Simulation summary

intermetallic LuNiPb (space group P63mc), at 2 GPa by r2SCAN meta-GGA => a-axis lattice constant 4.463 angstrom, c lattice constant 6.990 angstrom, theoretical density 12.14 g/cc, mean NN distance 2.719 angstrom, minimum first-shell distance around Pb 2.648 angstrom, maximum distance from Pb to its first-shell neighbors 3.175 angstrom
germanium selenide (space group P63/mmc) by DFT (PBEsol) => atomic volume 22 A^3/atom [experiment: GeSe (Pnma): volume 22.91 Å³/atom (diffraction)]
TaAsTe (space group P4/nmm) by r2SCAN meta-GGA => ΔE_f -0.1 eV per atom
Sn4TeS7 (space group P3m1), under biaxial strain of +3% in the (0001) plane by r²SCAN+D3(BJ) => out-of-plane strain normal to (0001) -2.882 %
tin vanadium telluride Sn2VTe4 (space group P-1) by DFT (PBEsol) => atomic volume 28 A^3/atom
intermetallic Zr6RuRh (space group I4/mmm), under biaxial strain of -3.6% in the (001) plane, other dimensions fixed by PET-MAD-S 1.6 (machine-learned potential) => ΔE vs. the undeformed cell 41.42 meV atom⁻¹, average of the two in-plane principal stresses (tension taken as positive) -9.708 GPa
sodium manganese tin selenide Na2MnSnSe4 (space group I-4) by DFT (PBEsol) => largest single-site spin moment (m_max) 4.106 μ_B, 50th-percentile optical transition energy 3.979 eV, hole effective mass (harmonic mean over directions) 6.928 m0
Mn3FeB3C (space group Pm), under biaxial strain of +1.6% in the (001) plane by TASK => net magnetization 1.2 μ_B/atom
calcium scandate (space group Pnma), uniaxial strain ∥ [010]: +3% by r2SCAN meta-GGA => hole effective mass (harmonic mean over directions) 1.772 m0, ΔE vs. the undeformed cell 9.383 meV atom⁻¹, stress along the uniaxial loading direction (positive for tension) 8.560 GPa
TiSSe, 2D form, +1% in-plane uniaxial strain perpendicular to the shortest lattice vector by GFN1-xTB (tight binding) => lowest Γ-point phonon frequency excluding acoustic modes (imaginary reported as negative) 139.8 cm-1
C4H10Br2CuN10 (space group P-1), at 8 GPa by DFT-LDA => largest single-site spin moment (m_max) 0.480 μ_B
zirconium molybdenum silicide ZrMoSi (space group I4/mmm) by DFT (PBEsol) => atomic volume 17 A^3/atom